First-principles data

Formula, Space group, System, Theory, Remark, Result, measured
HfMoN2, No. 187, -, PET-OMat-S (machine-learned potential), -, formation enthalpy -0.89 eV/atom, -
Al2AsP, No. 115, -, GW (G₀W₀@PBE), -, calculated energy gap 1.83 eV, -
ScInSiGeO7, No. 1, "N at the O position (NO) (site 2 of 7), sublattice concentration 1/21", DFT-r2SCAN, doubtful: it includes the strain energy of another functional's geometry, substitution energy 4.85 eV, -
NiIr3Ge2Si2, No. 42, -, DFT-PBE, doubtful: the cell and its end members may not have kept one structure, ΔH_mix relative to Ni2GeSi (Pmm2) and Ir2GeSi (Pmm2) 1.044 meV/atom, -
potassium metatantalate (KTaO3), No. 38, -, DFT-PBE, -, lattice parameter a 4.019 Å; lattice parameter b 5.703 Å; c 5.707 Å; density ρ 6.805 g/cm3; average nearest-neighbour interatomic distance 2.135 Å; mean bond length at the Ta site for 6-fold coordination 2.016 Å, "KTaO3 (cubic perovskite, Pm-3m): density 7.012 g/cm³"
MgZnCd6S3Se5, No. 8, -, DFT-PBEsol, doubtful: it includes the strain energy of another functional's geometry, formation enthalpy -0.67 eV/atom, -
Sn2GeSi (11-20), No. 156, "hydrogen-terminated film, 8.6 Å thick", SevenNet-l3i5 (machine-learned potential), -, E_surf with the bulk solid and H2 molecules as reference states 0.472 J/m2, -
Y2Pd2Pb (100), No. 127, 11.6 Å thick film, DFT-PBEsol, doubtful, density of electronic states g(E) within roughly 0.2 eV on either side of the Fermi level 0.530 states/eV per atom, -
CaCd2P2 (11-20), No. 164, 6.5 Å thick film, PBE+D3(BJ), -, electron affinity (EA) 4.07 eV, -
ZrTi3Si8, Amm2, "Ga substituting for Si (next to 4 Si and 4 Ti), 1 in 24", DFT-r2SCAN, -, substitution energy -0.07 eV, -
monoclinic germanium monophosphide, No. 12, "isolated sheet, layer number N = 1", r2SCAN+D3(BJ), -, average nearest-neighbour interatomic distance 2.334 Å; thickness excluding van der Waals radii 4.895 Å; lattice parameter a 3.610 Å; lattice parameter b 21.11 Å, -
Ga2AlPAs2, Cm, "(010) surface, 7.9 Å film", DFT-r2SCAN, -, E_vac − E_VBM 5.50 eV, -
diantimony tritelluride (Sb2Te3), No. 166, "isolated sheet, thickness of 3 layers", DFT-HSE06, -, electron affinity (EA) 4.32 eV, -
YScIn2Al2N6, No. 6, -, PBE0+D3(BJ), doubtful: it includes the strain energy of another functional's geometry, ΔH_mix relative to ScInAlN3 (P3m1) and YInAlN3 (P3m1) 11.56 meV/atom, -
YSc2N3, No. 12, "O at the N position (ON) (site 3 of 4), sublattice concentration 1/12", MACE-MPA-0 (machine-learned potential), -, substitution energy -3.49 eV, -
ScAgP2S6, No. 163, "isolated sheet, thickness of 2 layers", DFT-r2SCAN, -, calculated energy gap 2.22 eV, -
orthorhombic nickel monogermanide (010), -, 3.5 Å thick film, DFT-PBE, -, γ_surf 1.19 J/m2, -
C49 titanium disilicide, No. 63, "Ge at the Si position (GeSi) (12-fold site), doped with 25% germanium", DFT-PBE, -, density of electronic states g(E) within roughly 0.4 eV on either side of the Fermi level 0.294 states/eV per atom, -
Ga4Se3S, No. 8, -, r2SCAN+D3(BJ), -, avg. interlayer spacing 7.958 Å, -
TaAs, P-6m2, "(11-20) surface, 10.1 Å film", DFT-PBE, -, calculated energy gap 0.00 eV, -
InGa2Sb3, No. 8, "neutral vacant Ga site (VGa), 30-atom simulation cell", DFT-PBE, doubtful, net spin magnetization integrated over the cell 0.002 μ_B; maximum site-projected spin moment 0.000 μ_B, -
Pb2SeTe, No. 166, "neutral vacant Se site (VSe), 28-atom simulation cell", DFT-r2SCAN, -, calculated largest gap near E_F 0.516 eV; calculated HOMO-LUMO gap 0.381 eV, "undoped PbSe0.5Te0.5 (alloy, Fm-3m): band gap 0.3 eV (300 K, optical gap)"
2H-vanadium(IV) sulfide, No. 194, "isolated sheet, layer number N = 1", LDA (VWN), -, density of electronic states g(E) within roughly 0.2 eV on either side of the Fermi level 0.925 states/eV per atom; spin polarisation of the electronic states near the Fermi level -7.72 %; maximum site-projected spin moment 0.224 μ_B, -
Hf2CuAl3, No. 166, "neutral Cu antisite on the Al site (CuAl), 24-atom simulation cell", DFT-PBE, -, average outward relaxation of the first-neighbor shell around the defect -0.048 Å; maximum displacement of a host atom from its unrelaxed position 0.077 Å, -